First-principles data

According to PBE+U, LiCr<sub>7</sub>O<sub>12</sub> (Im-3) has a highest spin magnetic moment among all atomic sites of 3.040 μB.

At the GGA-PBE level, GeZrO<sub>4</sub> (P2<sub>1</sub>/m) (ε_[010] = -2%, uniaxial) shows an atomic volume of 11.8 A^3/atom. Experiment gives unstrained GeZrO4 (I41/a) a volume of 10.41 Å³/atom (diffraction).

According to DFT-LDA, Sr2HfZrO6 (P4/mmm) has an atomic volume of 13.6 A^3/atom.

According to r²SCAN, Al<sub>2</sub>ZrO<sub>5</sub> (Cmcm) has a m<sub>h</sub>* (harmonic average over directions) of 1.183 m_0.

At the PBEsol+D3(BJ) level, potassium fluoride (Fm-3m) (+0.8% biaxial strain parallel to (001)) shows an atomic volume of 18.1 A^3/atom. When unstrained KF (Fm-3m) is measured, the volume is 19.11 Å³/atom (diffraction).

At the GGA-PBE level, BeZnO<sub>2</sub> (P3m1) (ε_[1-100] = -1.5%, uniaxial) shows an atomic volume of 9.5 A^3/atom.

At the DFT-LDA level, α-tungsten monocarbide shows a mean density of states in a window of roughly ±0.2 eV centred on E<sub>F</sub> of 0.148 states/eV per atom, a G<sub>VRH</sub> of 301.5 GPa, a polycrystalline Young's modulus (Hill) of 730.8 GPa, an elastic constant C<sub>11</sub> of 754.3 GPa, an elastic constant C<sub>12</sub> of 253.3 GPa and an elastic constant C<sub>13</sub> of 199.1 GPa. In experiments on it, the shear modulus is 304 GPa (polycrystal, ultrasonic velocities to 14 GPa), the Young's modulus is 720 GPa (298 K), the C11 is 720 GPa (single crystal), the C12 is 254 GPa (single crystal) and the C13 is 267 GPa (single crystal).

According to GGA-PBE, ordered Sn<sub>0.5</sub>Ge<sub>0.5</sub>Se<sub>0.5</sub>Te<sub>0.5</sub> (R3m) (ε_[0001] = +2%, uniaxial) has an atomic volume of 28.7 A^3/atom.